Simulation summary

1. iron(III) arsenate (C2): mBEEF calculated energy gap 2.4 eV
2. KLiZn3O4 (Cm), +0.5% biaxial strain in the (001) plane: HSE06 calculated energy gap 3.3 eV
3. LiF2H (R-3m), ε_biax = +1.5% in the (11-20) plane: GW (G0W0 from PBEsol) calculated energy gap 12.5 eV
4. C18Br6 (Fdd2), at 1.5 GPa: DD-RSH-CAM calculated energy gap 2.2 eV
5. GaCuO2 (R-3m), cell parameters taken from AuCuO2: PBEsol calculated energy gap 0.0 eV [experiment: unstrained GaCuO2 (delafossite): optical gap 3.6 eV (direct absorption edge)]
6. Rh3Ni3Ru2Al8 (P4/mmm), P4/mmm ordering, 50% unlike pairs: HSE03+SOC calculated energy gap 0.0 eV
7. LuInS3 (Cmc21): HSE06+D3(BJ) calculated energy gap 2.9 eV
8. carbon diselenide (P42/mnm), P = 4 GPa, initial space group P42/mnm: HSE06 calculated energy gap 1.8 eV
9. Mg2Y3 (P4/mmm), at p = 6 GPa: optPBE-vdW calculated energy gap 0.0 eV
10. MgHfNbAg (P4mm): vdW-DF-C09 calculated energy gap 0.0 eV
11. Ti3Nb3Ge4 (Amm2), +1% biaxial strain in the (001) plane: PBEsol calculated energy gap 0.0 eV
12. lead monosulfide (Amm2): rev-vdW-DF2 calculated energy gap 0.0 eV [experiment: PbS (Fm-3m): band gap 0.41 eV (bulk)]
13. Ti3Ag3Au (Cmcm), Cmcm ordering, 44% unlike pairs: r2SCAN calculated energy gap 0.0 eV
14. TaGeW2Si2 (Amm2): HSE06 calculated energy gap 0.0 eV
15. LuAlC (Cmcm): r2SCAN+SOC calculated energy gap 0.0 eV
16. 4H-ZnS (P63mc), -2% uniaxial strain along [1-100]: HLE16 calculated energy gap 3.6 eV [experiment: unstrained ZnS (4H, P63mc): band gap 3.85 eV]
17. Ba2Y2Sn2O (I4/mmm): HSE06 calculated energy gap 0.0 eV
18. ZnV2O6 (C2/m), on the lattice of CdV2O6: B3LYP calculated energy gap 4.0 eV [experiment: unstrained ZnV2O6 (C2/m): band gap 2.09 eV (powder, diffuse reflectance)]
19. Ba4AlInSn2Sb2 (Pm), cell parameters taken from Ba4AlInSn2As2: PBEsol calculated energy gap 0.0 eV
20. Ti2FeIr2CuGa2 (P-4m2), ε_biax = -1.5% in the (001) plane: PBEsol calculated energy gap 0.0 eV
21. In2AlBAs4 (Amm2), cell parameters taken from In2AlBP4: PBEsol+D3(BJ) calculated energy gap 0.0 eV
22. Ga2CrTeO8 (Cmmm): LDA (VWN) calculated energy gap 0.0 eV
23. zinc telluride (P63mc), ε_biax = +1% in the (0001) plane: AM05 calculated energy gap 1.2 eV [experiment: unstrained ZnTe (phase not stated): band gap 2.26 eV (300 K, direct; zincblende and wurtzite not distinguished)]
24. ordered CdSe0.75Te0.25 (P4/mmm): rev-vdW-DF2 calculated energy gap 0.0 eV
25. Mg2Ni2Al (Immm), [001]–[100] shear strain: +6.75%: PBEsol calculated energy gap 0.0 eV
26. orthorhombic calcium zirconium trioxide (Pnma), at p = 4 GPa: evGW0@r2SCAN calculated energy gap 6.1 eV
27. Fe4Pt3Co (C2/m): HISS calculated energy gap 0.0 eV
28. Pb5HgS6 (C2/m), ε_biax = +0.8% in the (001) plane: HSE06 calculated energy gap 1.1 eV
29. IrAuF6 (R-3): BLYP calculated energy gap 0.0 eV
30. YScN2 (C2): r2SCAN calculated energy gap 0.5 eV
31. Ga2InPAs2 (P3m1), ε_biax = +3% in the (0001) plane: N12-SX calculated energy gap 0.9 eV
32. Cu2AlGaSSe3 (P1): GW (G0W0 from r2SCAN) calculated energy gap 1.6 eV